Simulation summary

1. sodium thallium titanium fluoride (NaTl2TiF6) (I4/mmm): r²SCAN+U absolute local spin moment on Ti including SOC 0.71 Bohr magnetons, net spin magnetic moment including spin–orbit interaction 1.00 μB per formula unit
2. HfSn(BO3)2 (R-3), 119Sn Mössbauer spectroscopy: r2SCAN δ(Sn) relative to CaSnO3 or SnO2 4.57 mm/s, electric quadrupole splitting at the tin nucleus 0.21 mm/s, EFG V_zz (Sn) -2.49 ×10²¹ V/m², tin electric field gradient (EFG) asymmetry parameter 0.00
3. potassium copper manganese sulfide (K2CuMnS4) (Fddd): r2SCAN formation energy per atom -0.9 eV per atom
4. copper cobalt telluride (CuCo5Te8) (F-43m): r2SCAN d ln M/d ln V 2.77, B 73.2 GPa
5. potassium titanium fluoride (K2TiF6) (P63mc): r²SCAN shifted to the HSE06 gap n_o(589 nm) 1.52, real part of the refractive index for E ∥ c at 589 nm 1.51; vs lab value: K2TiF6 (P-3m1): refractive index 1.476 (powder, at 589 nm, in the basal plane, grain immersion in white light), refractive index 1.456 (powder, at 589 nm, along c, grain immersion in white light)
6. LiCuFeO4 (Imma): HSE06 magnitude of the largest Fe magnetic moment within atomic spheres 3.26 Bohr magnetons
7. potassium silver plutonium bromide (KAgPuBr5) (C2/c): HSE06 calculated E_g (direct) 3.19 eV
8. indium bromide (In7Br9) (Pa-3): r²SCAN+rVV10 density of states effective mass for electrons 0.83 m_e, conduction band effective density of states N_c at room temperature 1.9e+19 cm⁻³, energy difference between the first and second conduction bands 0.24 eV, hole effective mass 1.4 m_e, DOS effective mass m*_DOS (holes) 2.0 m_e, N_v at room temperature 7.1e+19 cm⁻³